Calculated properties

When CaB2SnO6 (R-3) is measured, the volume is 10.96 Å³/atom (diffraction). Calculations on CaB2SnO6 [R-3] with DFT-PBEsol yield a volume of 11 Å³/atom.
When YAg (Pm-3m) is measured, the volume is 23.70 Å³/atom (diffraction). Calculations on B2 YAg with PET-OMAD-S (machine-learned potential) yield a volume of 23 Å³/atom.
Measurements on unstrained Mg2SiO4 (Fd-3m) find a volume of 9.36 Å³/atom (diffraction). With DFT-PBEsol, we obtain for Mg2SiO4 [Fd-3m] (+1.6% uniaxial strain along [001]) a volume of 9 Å³/atom.
With DFT-PBEsol, we obtain for TiCoIr2 [#99] a volume of 14 Å³/atom.
Calculations on TiHfCAs [P4/mmm] with DFT-PBE yield a volume of 16 Å³/atom.
With DFT-PBEsol, we obtain for YPd2Si2 [I4/mmm] a volume of 17 Å³/atom.
Measurements on LiI (Fm-3m) find a volume of 27.00 Å³/atom (diffraction). With vdW-DF-cx, we obtain for LiI [Fm-3m] a volume of 27 Å³/atom.
Experiment gives NaYS2 (R-3m) a volume of 22.49 Å³/atom (302 K, diffraction). Calculations on NaYS2 [R-3m] with LAK yield a volume of 23 Å³/atom.
With DFT-PBEsol, we obtain for RhCuAl2 [P4/mmm] a volume of 13 Å³/atom.
Experiment gives BeSO4 (I-4) a volume of 11.59 Å³/atom (diffraction). With DFT-PBEsol, we obtain for BeSO4 [I-4] a volume of 12 Å³/atom.
In experiments on TiPdGe (P-62m) at ambient pressure, the volume is 15.52 Å³/atom (293 K, diffraction). Calculations on TiPdGe [#216] (at 20 GPa) with DFT (LDA) yield a volume of 15 Å³/atom.
Calculations on GeSi3 [P3m1] (-3% biaxial strain in the (0001) plane) with DFT-PBE yield a volume of 20 Å³/atom.
Experimentally, BP (F-43m) has a volume of 11.77 Å³/atom (diffraction). With rev-vdW-DF2, we obtain for BP [#187] a volume of 16 Å³/atom.
Calculations on ordered GaP0.5As0.5 [#156] with DFT-PBEsol yield a volume of 21 Å³/atom.
Calculations on Pt5GaP [#123] with optB88-vdW yield a volume of 16 Å³/atom.
In experiments on unstrained SnO2 (P42/mnm), the volume is 11.92 Å³/atom (diffraction). With rigid-ion Morse (force field), we obtain for rutile SnO2 [P42/mnm] (-3% biaxial strain in the (001) plane) a volume of 11 Å³/atom.